DFT results

Experiment gives TaCo2 (Fd-3m) a volume of 12.59 Å³/atom (diffraction). Calculations on C15 TaCo2 [Fd-3m] with DFT-PBEsol yield a volume of 12.2 Å^3/atom. Calculations on trigonal BaMgAg2V2O8 [P-3] with B1WC yield a volume of 13.2 Å^3/atom. Experimentally, unstrained NiGe (Pnma) has a volume of 13.40 Å³/atom (diffraction). Calculations on orthorhombic nickel germanide [Pnma] (-1% uniaxial strain along [001]) with DFT (LDA) yield a volume of 12.6 Å^3/atom. With DFT-r2SCAN, we obtain for VMo [Cmmm] a volume of 14.5 Å^3/atom. With OFR2, we obtain for hexagonal AlB2 (aluminum diboride) [P6/mmm] a volume of 8.6 Å^3/atom. With DFT-PBEsol, we obtain for orthorhombic ScCoIr2B2 [Cccm] a volume of 11.9 Å^3/atom. With DFT-HSE06, we obtain for hexagonal Mg3Pt2ZnGa3 [P-62m] a volume of 16.4 Å^3/atom. Calculations on Ga3Al2PAs4 [R3m] (-1.6% uniaxial strain along [11-20]) with DFT-r2SCAN yield a volume of 22.1 Å^3/atom. Calculations on tetragonal Y2SiSe [P4/mmm] with PET-OMat-S (machine-learned potential) yield a volume of 24.4 Å^3/atom. Calculations on rhombohedral NiWF6 [R-3] with HSEsol yield a volume of 12.9 Å^3/atom. With DFT-PBEsol, we obtain for orthorhombic ordered Sc0.5In0.5N [Pmm2] a volume of 11.9 Å^3/atom. With rVV10, we obtain for orthorhombic ordered CdS0.5Te0.5 [Pmn2_1] a volume of 30.8 Å^3/atom. With DFT-PBEsol, we obtain for NaHfS2 [R-3m] a volume of 18.9 Å^3/atom. In the lab, unstrained LuVO4 (I41/amd) shows a volume of 12.80 Å³/atom (298 K, diffraction). Calculations on scheelite-type lutetium orthovanadate [I4_1/a] (+1% biaxial strain in the (110) plane) with DFT-r2SCAN yield a volume of 11.4 Å^3/atom. With WC, we obtain for orthorhombic Si2CSn [Fmm2] (+3% biaxial strain in the (010) plane) a volume of 19.3 Å^3/atom. With HISS, we obtain for tetragonal AgAuIn2Se4 [I-4] a volume of 27.5 Å^3/atom. With DFT (LDA), we obtain for Nb2BAs [P63/mmc] a volume of 14.3 Å^3/atom. Calculations on cubic Mg4LaY [F-43m] with WC yield a volume of 26.2 Å^3/atom. With OFR2, we obtain for hexagonal BaGaGe [P-6m2] a volume of 26.8 Å^3/atom. Calculations on trigonal MgCdHgTe3 [P3m1] with PET-OMat-S (machine-learned potential) yield a volume of 35.9 Å^3/atom. With WC, we obtain for triclinic KSnS3 [P-1] (-3% biaxial strain in the (001) plane) a volume of 26.5 Å^3/atom. Calculations on monoclinic PoTe3Cl4 [Cm] with HSE06+D3(BJ) yield a volume of 28.0 Å^3/atom. Calculations on trigonal Cd2OS [P3m1] (at 1.5 GPa) with SevenNet-l3i5 (machine-learned potential) yield a volume of 20.8 Å^3/atom. With DFT-PBEsol, we obtain for trigonal MgCdSnS3 [P3m1] (-0.5% biaxial strain in the (11-20) plane) a volume of 20.3 Å^3/atom. Calculations on Mg6Pd2Cu [P-3m1] with r²SCAN+SOC yield a volume of 17.4 Å^3/atom. With DFT-PBEsol, we obtain for BaTaNO2 [P4mm] a volume of 13.9 Å^3/atom. With DFT-r2SCAN, we obtain for trigonal Rb2KI3 [P-3m1] a volume of 48.6 Å^3/atom. With OFR2, we obtain for orthorhombic MgHg2Te3 [Imm2] (at 2 GPa) a volume of 32.6 Å^3/atom. When PdSi (Pnma) is measured, the volume is 14.65 Å³/atom (diffraction). With MS1, we obtain for tetragonal PdSi (palladium monosilicide) [P4/nmm] a volume of 14.0 Å^3/atom. With HSE06+D3, we obtain for hexagonal AlS (aluminum monosulfide) [P6_3/mmc] a volume of 22.1 Å^3/atom. Calculations on rhombohedral Zn2Ga2O5 [R3m] (-3% biaxial strain in the (10-10) plane) with MACE-MPA-0 (machine-learned potential) yield a volume of 11.2 Å^3/atom. Calculations on monoclinic Al5InSbAs5 [Cm] with MACE-MPA-0 (machine-learned potential) yield a volume of 25.8 Å^3/atom.